DFT results

1. PbSnTeSe [P2₁/m, No. 11]: r²SCAN (remark: without LO-TO splitting) highest Γ-point phonon frequency 123 cm^-1
2. InGa5Sb6 [Pmm2]: PET-OMat-S (machine-learned potential) bulk elastic modulus 41 GPa
3. TiV₃ [Fm3̄m, No. 225]: PET-MAD-S 1.6 (machine-learned potential) longitudinal sound velocity vl (polycrystalline) 4.844 km/s, polycrystalline shear wave velocity 1.223 km/s, elastic Debye temperature θD 171.7 K
4. Y3Au2Ge [P4/mmm]: PET-MAD-S 1.6 (machine-learned potential) mean atomic volume 23.1 Å³/atom
5. YSc₂InN₄ [P4mm, No. 99], +0.75% biaxial strain in the (001) plane: GGA-PBEsol calculated VBM–CBM gap 0.34 eV
6. InGaS3 [Cmc21], +1.5% biaxial strain in the (010) plane: r²SCAN+rVV10 calculated minimum direct energy gap 2.115 eV [experimental value: unstrained InGaS3 (P61): band gap = 2.73 eV (imaging spectroscopic ellipsometry)]
7. ferroelectric LiNbO3 [R3c], -0.5% biaxial strain in the (0001) plane: r²SCAN+rVV10 energy difference ΔE with respect to the unstrained lattice 0.388 meV atom⁻¹, direction-averaged in-plane stress σip (positive for tension) -1.202 GPa
8. MgCd₂Zn₂S₅ [Imm2, No. 44], +0.5% biaxial strain in the (001) plane: HSEsol calculated VBM–CBM gap 2.72 eV
9. NaAlBiH [P6₃mc, No. 186]: evGW0@r²SCAN calculated VBM–CBM gap 1.92 eV
10. La₂MnFeO₆ [R3̄, No. 148]: optB86b-vdW (remark: doubtful: it includes the strain energy of another functional's geometry) formation energy from the elements -2.79 eV per atom
11. BiNbO₄ (bismuth niobate) [C2/c, No. 15]: GGA-PBEsol mean atomic volume 13.0 Å³/atom [experimental value: BiNbO4 (P-1): volume = 13.55 Å³/atom (diffraction)]
12. YHBr₂ [P6₃/mmc, No. 194]: HSE06+D3(BJ) bulk elastic modulus 34 GPa
13. VPt [P4/mmm, No. 123]: vdW-DF3-opt1 mean atomic volume 13.9 Å³/atom [experimental value: volume = 14.08 Å³/atom (diffraction)]
14. TiTaNbRh [F4̄3m, No. 216]: PET-OMAD-S (machine-learned potential) bulk elastic modulus 182 GPa
15. Ca₄Au₂BiP [P2/m, No. 10]: r²SCAN+D3(BJ)-ATM formation energy from the elements -0.99 eV per atom
16. LiAgPbSnS₂Se₂ [P1, No. 1]: GGA-PBEsol formation energy from the elements -0.52 eV per atom